{"compound": "Ag₂NiSn", "space_group": "P4/nmm", "method": "PBEsol", "lattice parameter along the a axis [Å]": 4.190, "c-axis lattice parameter [Å]": 7.347, "density [g/cm³]": 10.12, "mean NN distance [Å]": 2.692, "shortest Ag nearest-neighbour distance [Å]": 2.696, "longest Ag–neighbour distance in the first coordination sphere [Å]": 3.230}
{"compound": "Ge2V2Te5", "space_group": "P-3m1", "method": "LDA", "remark": "doubtful: it includes the strain energy of another functional's geometry", "formation energy from the elements [eV/atom]": -0.05}
{"compound": "TaReS4", "space_group": "P-6m2", "method": "PBE+D3(BJ)", "magnetic moment [μB per atom]": 0.04}
{"compound": "vacancy-ordered double perovskite Cs₂TiCl₆", "method": "PBE", "remark": "doubtful", "harmonic mean of the directional hole effective masses [m_0]": 2.564}
{"compound": "SiGe", "space_group": "P3m1", "system": "fixed SiSn cell", "method": "PBEsol", "remark": "doubtful", "mean density of states in a window of roughly ±0.2 eV centred on E_F [states/eV per atom]": 0.056}
{"compound": "RbKBrI", "space_group": "P4/mmm", "system": "+1.2% biaxial strain in the (001) plane", "method": "PBE", "lattice parameter along the a axis [Å]": 5.071, "c-axis lattice parameter [Å]": 7.183, "density [g/cm³]": 2.979, "mean NN distance [Å]": 3.586, "shortest Br nearest-neighbour distance [Å]": 3.586, "longest Br–neighbour distance in the first coordination sphere [Å]": 3.591}
{"compound": "Mn₂Pd₃Ag₃", "space_group": "I4mm", "method": "SevenNet-l3i5 (machine-learned potential)", "bulk modulus K [GPa]": 108}
{"compound": "CdCl₂", "space_group": "R3̄m", "system": "+1% uniaxial deformation along [112̄0]", "method": "PBE+D3(BJ)", "calculated band gap [eV]": 3.40, "experiment": "unstrained CdCl2 (R-3m): band gap 6.4 eV (single crystal, near-normal-incidence reflectance)"}
{"compound": "LaTiSO₆", "space_group": "P312", "method": "PBE", "lattice parameter along the a axis [Å]": 5.028, "c-axis lattice parameter [Å]": 5.126, "density [g/cm³]": 4.658, "mean NN distance [Å]": 1.875}
{"compound": "AgPbF₆", "space_group": "P1̄", "method": "WC", "remark": "doubtful: it relaxed to a cell whose proportions differ from the given one's by over 8%", "volume [Å^3/atom]": 14.6}
{"compound": "Y2InN3", "space_group": "P-3m1", "system": "at 10 GPa", "method": "r²SCAN", "softest optical mode frequency at q = 0 (negative if unstable) [cm^-1]": 112.2, "average high-frequency dielectric constant": 7.846}
{"compound": "Hf₅S₆Se₂Te₂", "space_group": "Cm", "system": "+2% uniaxial deformation along [100]", "method": "r²SCAN+rVV10", "calculated band gap [eV]": 0.00}
{"compound": "ZnCo2Te4", "space_group": "Fd-3m", "method": "SCAN", "remark": "doubtful: it includes the strain energy of another functional's geometry", "formation energy from the elements [eV/atom]": -0.22}
{"compound": "Cs₂OsBr₆", "space_group": "Fm3̄m", "method": "MACE-MPA-0 (machine-learned potential)", "formation energy from the elements [eV/atom]": -1.12}
{"compound": "MgZn₂O₃", "space_group": "P3m1", "method": "PBEsol", "electron effective mass [m_0]": 0.22}
{"compound": "fluorite-type CoSi₂", "space_group": "Fm3̄m", "system": "(111) biaxial strain, ε = -1.5%", "method": "SevenNet-l3i5 (machine-learned potential)", "volume [Å^3/atom]": 12.7, "experiment": "unstrained CoSi2 (Fm-3m): volume 12.87 Å³/atom (diffraction)"}